Q: What does PET-OMAD-S (machine-learned potential) give for Ag3 Al1 [I4/mmm]?
A: The mean atomic volume is 16.2 Å^3/atom.

Task: estimate the r2SCAN result for BeCd3Te4 [Cm].
Answer: mean atomic volume 31.8 Å^3/atom

Task: estimate the PBEsol result for Ag1 Cu2 P1 S4 [Pmn2_1].
Answer: mean atomic volume 17.9 Å^3/atom

Q: What does optB88-vdW give for Ba1 Bi1 Rb1 [P6_3/mmc]?
A: The mean atomic volume is 41.6 Å^3/atom.

Task: estimate the r2SCAN-L result for N1 Zr6 [P-31m].
Answer: mean atomic volume 20.7 Å^3/atom

As measured, YB2 (P6/mmm) has a volume of 12.12 Å³/atom (diffraction).
Task: estimate the PBEsol result for AlB2-type YB2 [P6/mmm].
Answer: mean atomic volume 11.8 Å^3/atom

Q: What does PBEsol give for Bi2 K2 Pb1 Sn1 [P3m1]?
A: The mean atomic volume is 38.3 Å^3/atom.

Task: estimate the PBEsol result for C1 Ga2 S1 [I-42d] (-1.2% biaxial strain parallel to (100)) (remark: doubtful: two programs disagree under PBEsol).
Answer: mean atomic volume 15.4 Å^3/atom

Q: What does PET-OMat-S (machine-learned potential) give for Al1 Ge2 In1 La1 [P3m1]?
A: The mean atomic volume is 24.9 Å^3/atom.

Task: estimate the r2SCAN+SOC result for Hf1 N6 Nb3 Ti2 [P3m1].
Answer: mean atomic volume 10.4 Å^3/atom

Task: estimate the HSE06 result for AuAgIn4 [P4/mmm].
Answer: mean atomic volume 24.1 Å^3/atom

Measurements on LuPO4 (I41/amd) at ambient pressure find a volume of 11.40 Å³/atom (diffraction).
Task: estimate the PBEsol result for zircon-type LuPO4 [I4_1/amd] (pressure: 6 GPa).
Answer: mean atomic volume 11.0 Å^3/atom

Q: What does PET-OMAD-S+D3(BJ) (machine-learned potential) give for HfSiC2 [P3m1] (-0.5% uniaxial strain along [0001])?
A: The mean atomic volume is 12.8 Å^3/atom.

Task: estimate the r2SCAN result for PtSe [R3m].
Answer: mean atomic volume 19.3 Å^3/atom

Task: estimate the PBEsol result for Cu1 K1 Na2 O2 [I4/mmm].
Answer: mean atomic volume 16.2 Å^3/atom

Q: What does HSE06 give for SrMg2Y [Fm-3m]?
A: The mean atomic volume is 31.9 Å^3/atom.